Pt3Si [Pnma] / DFT (PBEsol) / shear modulus: 51 GPa / elastic modulus: 142 GPa
K3GdI3Br3 [R3] / r2SCAN+rVV10 / density: 3.58 g/cm3 / energy above the convex hull of competing phases: 60 meV/atom / cohesive energy: 3.41 eV/atom
LiHf48 [R32], no spin / r2SCAN meta-GGA / average volume per atom: 22 Å^3/atom
Ti3WMo2B4 [Amm2] / r2SCAN meta-GGA / formation energy per atom: -0.7 eV/atom
BiInO4 [P2/c] / HSE06+D3 / average volume per atom: 13 Å^3/atom
Au3HfTe4 [P-43m] / r2SCAN meta-GGA / magnetic moment per atom: 0.0 Bohr magnetons per atom
BaBiBS4 [C2/m] / HSE06 hybrid DFT / calculated lowest direct bandgap: 2.82 eV / bandgap calculated with spin–orbit coupling (SOC): 2.31 eV [expt.: band gap 2.34 eV (experimental value quoted from Geng et al.)]
neodymium chromite [Pnma], (121) slab / HSE06, as a correction to r2SCAN+U+rVV10 (remark: 4f levels left out) / ionisation potential at the HSE06 level: 6.53 eV / EA (HSE06): 2.12 eV